Cd4 Se1 Te3 (P4̄3m) | r2SCAN+D3(BJ) (remark: doubtful: it includes the strain energy of another functional's geometry) | heat of formation -0.6 eV per atom
F1 Li2 N1 (P6̄m2), at 15 GPa | r2SCAN+D3(BJ) | electronic density of states near the Fermi level (within about 0.2 eV) 0.091 states/eV per atom
IrCuAl6 (P-6m2), at 5 GPa | revTPSS | electronic density of states near the Fermi level (within about 0.2 eV) 0.309 states/eV per atom
Ga1 In1 O6 Y2 (P6̄m2), on the lattice of Sc2InGaO6 | PBE | electron effective mass m* 0.42 m_0
hcp Zn (P6₃/mmc), +2% uniaxial strain along [0001] | PBE (remark: without LO-TO splitting) | top zone-centre optical mode 120 cm⁻¹ [lab value: unstrained Zn (hcp, P63/mmc): highest zone-centre phonon 4.57 THz (80 K, Γ3+ mode)]
Ba1 O6 Ru2 Sr1 (P4/mmm) | PBE | cell volume per atom 13 A^3/atom
ScTl3C3 (P63/mmc) | r2SCAN | heat of formation 1.0 eV per atom
Ba4 O12 Sn1 Zr3 (P4/mmm), +1% biaxial strain in the (001) plane | rigid-ion Morse (force field) | lowest optical phonon frequency at Γ (imaginary shown as negative) 63.56 cm⁻¹
Al3 As1 Ga3 N5 (Cm), +2% biaxial strain in the (010) plane | PET-OMat-S (machine-learned potential) | cell volume per atom 13 A^3/atom
NaBiS2 (R-3m) | HSE06@PBE | calculated minimum vertical band gap 2.224 eV [lab value: NaBiS2 (alloy, Fm-3m): band gap 1.4 eV (nanostructure, optical absorption)]
Cr2 Mo1 N4 W1 (P3m1), P3m1 order with 14% unlike pairs | LDA | electronic density of states near the Fermi level (within about 0.4 eV) 0.609 states/eV per atom
Cu2 O8 S1 Se1 (Amm2), -1% biaxial strain in the (001) plane | PBEsol | net magnetic moment μ 0.2 Bohr magnetons per atom